SnZrLi8O8 (Amm2) by RS-DDH -> calculated smallest direct gap 6.254 eV
Sn2HfSiO6 (R3) by HSE06 -> calculated smallest direct gap 4.176 eV
AcLi2NaP2 (P-3m1), ε_[0001] = +1.6%, uniaxial by r2SCAN (remark: doubtful: the cell may not be fully relaxed) -> calculated smallest direct gap 1.562 eV
ZrMo2O8 (C2/m) by RS-DDH -> calculated smallest direct gap 4.970 eV
CI3F3Si (C2/m), under 4.5 GPa by DD-RSH-CAM -> calculated smallest direct gap 4.639 eV
CCl3F3Si (C2/m) by BEEF-vdW -> calculated smallest direct gap 6.189 eV
AuRbF6 (R-3), +0.5% equibiaxial strain in (0001) by vdW-DF-C09 -> calculated smallest direct gap 1.935 eV
hexagonal lanthanum oxysulphide, ε_[1-100] = -2%, uniaxial by HSE06 -> calculated smallest direct gap 4.330 eV
Zn6STe5 (P3m1), +3% equibiaxial strain in (10-10) by evGW0@r²SCAN -> calculated smallest direct gap 1.472 eV
BiLuH2O2S2 (Pm) by PBEsol -> calculated smallest direct gap 2.297 eV
thiourea (thiocarbamide) phase VI (Pnma), under 1.5 GPa by rVV10 -> calculated smallest direct gap 3.104 eV
pyrite-type GeN2 (Pa-3), ε_[111] = -1%, uniaxial by evGW@r²SCAN -> calculated smallest direct gap 5.059 eV, median energy of the optical transitions 10.64 eV
YKCs2Br6 (Fm-3m), +1.2% equibiaxial strain in (001) by B3PW91 -> calculated smallest direct gap 5.857 eV
WSnO5 (C2), ε_[010] = +2%, uniaxial by GW (G0W0 from HSE06) -> calculated smallest direct gap 4.589 eV
C12H4F4Cl2O2 (P-1), under 1 GPa by HSE06+D3(BJ) -> calculated smallest direct gap 2.413 eV
MoY2Ca3O9 (P-3m1) by B1WC -> calculated smallest direct gap 3.513 eV
Ti2Sc2O7 (Fd-3m) by PBEsol -> calculated smallest direct gap 2.290 eV
defect chalcopyrite cadmium aluminum selenide by GLLB-SC -> calculated smallest direct gap 3.627 eV [experiment: optical gap 2.95 eV (assuming a direct transition, at room temperature, by optical transmittance and reflectance, on a single crystal)]
Na2CsAs (R-3m) by AM05 (remark: doubtful: the gap is so narrow that the bands may be crossed or inverted) -> calculated smallest direct gap 0.129 eV
HfBaN2O8 (P-3m1) by HSE06 -> calculated smallest direct gap 5.065 eV, median energy of the optical transitions 11.93 eV
Be4HgSeTe4 (Cm), under 4.5 GPa by HSE06 -> calculated smallest direct gap 1.520 eV
C14H14N4O4 (P-1) by HSE06+D3(BJ) -> calculated smallest direct gap 3.181 eV
Ca3GeO5 (P-43m), cell parameters taken from Sr3GeO5 by AK13 -> calculated smallest direct gap 4.602 eV
AgInS2 (R-3m) by r²SCAN+D3(BJ) -> calculated smallest direct gap 0.422 eV [experiment: AgInS2 (chalcopyrite, I-42d): band gap 1.9 eV (298 K, low-temperature form)]
Bi3Ba4LiO12 (Im-3m), cell parameters taken from LiBa4Ta3O12 by HSE06 -> calculated smallest direct gap 2.356 eV, median energy of the optical transitions 10.05 eV
K4Na2SbBi (P-6m2), ε_[1-100] = -2.4%, uniaxial by rVV10 (remark: doubtful: the gap is so narrow that the bands may be crossed or inverted) -> calculated smallest direct gap 0.045 eV
Li2MgSiS4 (I-42m) by N12 -> calculated smallest direct gap 3.680 eV
SnInS3 (C2/m), cell parameters taken from InGeS3 by r²SCAN+D3(BJ) -> calculated smallest direct gap 1.489 eV
ordered Cd0.75Zn0.25S0.75Te0.25 (P3m1), under 4 GPa by TPSSh -> calculated smallest direct gap 0.574 eV
ScAgS2 (P3m1) by B3LYP -> calculated smallest direct gap 3.315 eV, shear modulus (Hill average) 25.19 GPa, Young's modulus (Hill average) 66.79 GPa, elastic constant C11 106.1 GPa, elastic constant C12 38.62 GPa, elastic constant C13 43.37 GPa
C12H6N2O2S2 (P21/c) by HSE06+D3(BJ) -> calculated smallest direct gap 1.629 eV
Cs4RbAuO2Te (P4/mmm) by rSCAN -> calculated smallest direct gap 1.438 eV